Calculated properties

| Formula | Symmetry | System | Method | Remark | Result | experiment |
|---|---|---|---|---|---|---|
| ordered W0.25Mo0.75Se0.75S0.75Te0.5 | Pm | - | optB88-vdW | - | volume 21.7 Å³/atom | - |
| HfTiO4 | I-4m2 | Nb substituting for Ti, under -1.6% of biaxial strain in the (001) plane, 1 in 5 | PBEsol | - | lattice constant a 3.823 Å; lattice constant c 10.34 Å; mean distance from the doped site to its 6 nearest neighbours 1.986 Å; change in volume per atom 1.034 % | - |
| GeSi5 | I-4m2 | (100) surface, H-terminated 3.9 Å slab | LDA | - | electron affinity 3.08 eV | - |
| Mg3Si2GeN6 | P31m | - | PET-OMAD-S (machine-learned potential) | - | volume 11.2 Å³/atom | - |
| WMo3N4 | P-6m2 | (11-20) surface, 5.7 Å film | PBE | doubtful: it includes the strain energy of another functional's geometry | surface energy 2.40 J/m2 | - |
| ordered HgTe0.25Se0.75 | P-43m | - | r2SCAN+D3(BJ)-ATM | doubtful | shear modulus (Hill average) 11.52 GPa; Young's modulus (Hill average) 32.06 GPa; Poisson's ratio (Hill average) 0.392; longitudinal speed of sound in a polycrystal 2.859 km/s; transverse speed of sound in a polycrystal 1.206 km/s; elastic Debye temperature 129.8 K | - |
| ordered AlP0.5As0.5 | R3m | (11-20) surface, film 9.9 angstroms in thickness | PBE+D3(BJ) | - | ionization potential 5.49 eV | - |
| thortveitite-type In2Ge2O7 | C2/m | (110) surface, film 16.0 angstroms in thickness | PET-OMat-S+D3(BJ) (machine-learned potential) | - | surface energy 1.02 J/m2 | - |
| ordered Ga0.75Al0.25As | P3m1 | neutral V_Al, 32-atom simulation cell | PBE | doubtful: the moment doesn't fit the electron count, so bands are partly filled on this k-mesh | net spin moment of the cell 0.864 μB; largest spin moment on one atom 0.103 μB | - |
| GaAl5N6 | P31m | (10-10) surface, film 9.4 angstroms in thickness | SevenNet-l3i5+D3(BJ) (machine-learned potential) | - | surface energy 2.69 J/m2 | - |
| Pt3S2Se4 | P3m1 | Cl_S (site 1 of 2), 1-in-8 replacement | r2SCAN | - | density of states within about 0.4 eV of the Fermi level 0.199 states/eV per atom | - |
| CuPtHf2 | - | (110) film, thickness t ≈ 9 Å | r2SCAN | - | density of states within about 0.2 eV of the Fermi level 0.890 states/eV per atom | - |
| α-GeSe | - | sheet, N = 3 layers | HSE06 | - | theoretical smallest direct gap 1.425 eV | GeSe (Pnma): smallest direct gap 1.52 eV (nanostructure, 4 layers, diffuse reflectance) |
| RbKS3 | Cmc21 | (100) surface, 7.4 Å film | HSE06@PBE | - | theoretical band gap 2.70 eV | - |
| bulk Janus 3R-MoSSe | - | sheet, 1L | HSE06@PBE | doubtful | ionization potential 5.42 eV | - |
| Zn2NCl | R3m | - | PBE+D3(BJ) | - | shear modulus (Hill average) 17.56 GPa; Young's modulus (Hill average) 47.06 GPa; elastic constant C11 138.9 GPa; elastic constant C12 65.28 GPa; elastic constant C13 14.06 GPa; elastic constant C33 52.09 GPa | - |
| ordered ScAs0.25P0.75 | Pm-3m | - | LDA | - | volume 18.0 Å³/atom | - |
| VMnO4 | Cmmm | neutral v_Mn, 24-atom simulation cell | HSE06 | - | net spin moment of the cell 9 μB; largest spin moment on one atom 2.537 μB | - |
| ordered Ge0.75Sn0.25 | P3m1 | - | r2SCAN | doubtful | density of states within about 0.4 eV of the Fermi level 0.127 states/eV per atom | - |
| ordered GaSe0.5S0.5 | R3m | - | SevenNet-0+D3(BJ) (machine-learned potential) | - | volume 22.9 Å³/atom | - |
| SrC2-II | C2/c | neutral V_C, 24-atom cell, Sr-rich growth conditions | SevenNet-0 (machine-learned potential) | - | formation energy 2.67 eV | - |
| WSBr | F-43m | (001) surface, film 15.1 angstroms in thickness | LDA | - | electron affinity 4.38 eV | - |
| r-BN | R3m | sheet, 1 layer | LDA | - | ionization potential 6.08 eV | - |
| Sb2SeTe2 | R3m | sheet, N = 2 layers | r2SCAN+D4 | - | cleavage energy 0.30 J/m2 | - |